First-principles data

orthorhombic CdZn3STe3 in Amm2 was studied in DFT-PBEsol, where its transverse speed of sound in a polycrystal equals 2.001 km/s and its elastic Debye temperature equals 222.1 K. monoclinic Ba3Sr2N2S2 in Cm was studied in r2SCAN+SOC, where its formation energy equals -1.35 eV per atom. Within r2SCAN+D3(BJ), monoclinic Be2Cd2Se3S in Cm is found to have a hole mass (harmonic mean over directions) of 0.412 m_e. rhombohedral Al7N4Sb3 in R3m was studied in DFT-r2SCAN, where its density equals 4.295 g/cm³, its mean distance to the nearest neighbour equals 2.144 Å, its lattice constant a equals 3.088 Å, its lattice constant c equals 85.72 Å and its mean distance from the N site to its 4 nearest neighbours equals 1.891 Å. Within DFT-PBEsol, monoclinic CaTl2I4 in C2/m (-2.4% uniaxial deformation along [010]) is found to have a lattice constant b of 4.477 Å, a density of 5.625 g/cm³, a mean distance to the nearest neighbour of 3.166 Å and a shortest distance from I to its first shell of neighbours of 3.089 Å. GaAlInBP4 in Pm was studied in DFT (LDA), where its energy of mixing from GaAl2BP4 and GaIn2BP4 in the Pm structure equals -8.044 meV/atom. tetragonal LaYV2O8 in I-4m2 (at 3 gigapascals) was studied in DFT-r2SCAN, where its lowest optical phonon at the zone centre (negative if imaginary) equals 52.32 cm⁻¹, its mean electronic relative permittivity equals 3.996, its long-wavelength refractive index (mean over directions) equals 1.999 and its birefringence (extraordinary less ordinary index) equals 0.189. Within DFT-HSE06, PdPbF6 in R-3 (-2% biaxial strain in the (0001) plane) (remark: doubtful: it relaxed to a cell whose proportions differ from the given one's by over 8%; without LO-TO splitting) is found to have a highest zone-center phonon frequency of 578 cm⁻¹. Within DFT-HSE06, monoclinic SrH4O2Br2 in C2/m is found to have a bulk modulus of 10 GPa. tetragonal CuRh2Pt in I-4m2 was studied in HSEsol, where its theoretical band gap equals 0.00 eV. rhombohedral BaSrTe2 in R-3m was studied in optB86b-vdW, where its volume equals 39.7 Å³ per atom. RbFeS2 in C2/c was studied in r2SCAN+rVV10, where its largest spin moment on one atom equals 3.434 μB. In the lab, it shows an ordered moment of 1.83 μB (for Fe, moment slightly tilted from chain axis). Within DFT-PBEsol, tetragonal BaAgZnAs2 in I-4m2 is found to have a resistivity times mean free path, ρλ (in the basal plane) of 26.48 10⁻¹⁶ Ω m², a resistivity times mean free path, ρλ (along c) of 15.74 10⁻¹⁶ Ω m², a Poisson's ratio (Hill average) of 0.343, a longitudinal speed of sound in a polycrystal of 3.589 km/s, a transverse speed of sound in a polycrystal of 1.755 km/s and an elastic Debye temperature of 208.6 K. Within LAK, rhombohedral TiZrC2 in R-3m is found to have a volume of 11.9 Å³ per atom. Within DFT-HSE06, trigonal CdHfN2 in P3m1 is found to have a mean electron effective mass of 0.25 electron masses. Within DFT-PBEsol, trigonal In2GaAl3P6 in P3m1 is found to have a volume of 22.0 Å³ per atom. monoclinic Cs2NaTaTe2Se2 in C2 was studied in DFT-PBEsol, where its volume equals 37.4 Å³ per atom. tetragonal Mn2As in P4/nmm (+2% uniaxial deformation along [100]) was studied in DFT-r2SCAN, where its volume equals 15.8 Å³ per atom. Experimentally, unstrained Mn2As (P4/nmm) has a volume of 14.86 Å³/atom (diffraction). Within DFT-PBEsol, tetragonal MgHgSe2 in I-42d (+2% uniaxial deformation along [001]) is found to have a theoretical smallest direct gap of 0.707 eV. Within WC, gamma-Ge3N4 (+3% uniaxial deformation along [111]) is found to have a theoretical band gap of 1.67 eV. Within optB88-vdW, BaLaCuSe3 in Cmcm is found to have a theoretical band gap of 1.29 eV. Within N12, KCaBN2 in I-4m2 is found to have a mean electron effective mass of 0.56 electron masses. tetragonal NaAlPo2 in I4/mcm was studied in DFT-PBEsol (remark: doubtful), where its static dielectric constant equals 18.7. Within optB86b-vdW, monoclinic Ag2HgSiS3Te in Cm is found to have a volume of 24.0 Å³ per atom.